PBEsol predicts that neutral Li in an interstitial position in Ti2Si3C5 (space group P3m1) (30-atom supercell) has a calculated electronic gap between occupied and empty levels of 0.000 eV.
PBE gives a neutral Mg antisite on the Au site in Cu3AuMg2 (space group R-3m) (-0.75% biaxial strain in the (0001) plane (cubic {111}), 24-atom supercell) a D(E) averaged from about 0.4 eV below to about 0.4 eV above EF of 0.377 states/eV per atom.
r2SCAN+D3(BJ) gives NbZrS2Te2 (space group P2/m) a D(E) averaged from about 0.2 eV below to about 0.2 eV above EF of 0.515 states/eV per atom.
LDA gives a substitutional Ca impurity at the Ba site in PtBaSi3 (space group I4mm) (substituted fraction x = 1/5) (remark: doubtful: it includes the strain energy of another functional's geometry) a substitution energy E_sub of 0.01 eV.
PBE predicts that the (11-20) surface of GaAlN2 (space group R3m) (9.5 Å film) has an electron affinity (EA) of 3.73 eV.
HSE06@PBE gives cinnabar-type mercury telluride(10-10) surface (slab thickness = 15.1 Å) an electron affinity (EA) of 4.14 eV. As measured, HgTe (F-43m) has an electron affinity of 5.5 eV.
SevenNet-l3i5 (machine-learned potential) gives neutral H in an interstitial position in ZrHfN2 (space group P-1) (32-atom supercell, elemental reference states) a formation energy E_f of 1.17 eV.
PBE gives Mo2W3Si10(010) surface (space group Fmmm) (slab thickness = 7.9 Å) a surface energy γ of 2.36 J m-2.
r2SCAN+D3(BJ) gives a neutral vacancy on the Se sublattice (site 4 of 4) in WSSe (space group Pm) (24-atom supercell, elemental reference states) a formation energy E_f of 2.92 eV.
PBEsol predicts that GaInSb2(11-20) surface (space group P3m1) (slab thickness = 4.4 Å) has a valence band maximum below the vacuum level of 5.09 eV.
r2SCAN+D3(BJ) predicts that CaBi2 (space group Cmcm) has a D(E) averaged from about 0.2 eV below to about 0.2 eV above EF of 0.340 states/eV per atom.
PET-OMAD-S (machine-learned potential) gives Mo6W(001) surface (space group C2/m) (slab thickness = 5.2 Å) a surface energy γ of 3.30 J m-2.
WC predicts that CuPt-ordered In2AsSb(11-20) surface (slab thickness = 4.5 Å) has a surface energy γ of 0.40 J m-2.
PET-OMat-S (machine-learned potential) predicts that AlInAsSb(11-20) surface (space group R3m) (slab thickness = 6.4 Å) has a surface energy γ of 0.40 J m-2.
LDA gives wurtzite gallium phosphide (space group P63mc) a lattice constant a of 3.801 angstrom and a unit-cell edge length c of 6.271 angstrom. In experiments on GaP (P63mc), a = 3.839, c = 6.34 Å (nanostructure, powder X-ray diffraction).
PBEsol gives a neutral vacancy on the N sublattice in TiHfN2 (space group P-6m2) (36-atom supercell) an avg. 1NN radial relaxation around the defect (+ outward, − inward) of 0.042 angstrom and a maximum atomic displacement in the host lattice of 0.124 angstrom.
PBEsol gives PZT 50/50 (Pb2ZrTiO6) (space group R3m) a ΔEf of -2.49 eV per atom.
SevenNet-0 (machine-learned potential) predicts that a neutral vacancy on the F sublattice (site 3 of 3) in Al2KRbF8 (space group Cmmm) (24-atom supercell, elemental reference states) has a formation energy E_f of 5.36 eV.
PBEsol predicts that a substitutional Bi impurity at the Ti site (site 1 of 2) in VTi3O8 (space group Cmmm) (substituted fraction x = 1/6) has a substitution energy E_sub of 6.45 eV.
PBEsol gives Zr2Si3Ge5 (space group I-4m2) a ΔEf of 0.28 eV per atom.
LDA predicts that PtCoSi4(101) surface (space group P4/mmm) (slab thickness = 9.6 Å) has a workfunction of 5.13 eV.
MACE-MPA-0+D3(BJ) (machine-learned potential) gives GaIn2P3 (space group P3m1) a ΔEf of -0.22 eV per atom.
PBE gives MoTiSi4 (space group F222) a D(E) averaged from about 0.4 eV below to about 0.4 eV above EF of 0.376 states/eV per atom.
LDA predicts that a 2D slab of Nb2SnS6 (space group C2/m) (thickness of 2 layers) has a workfunction of 5.95 eV.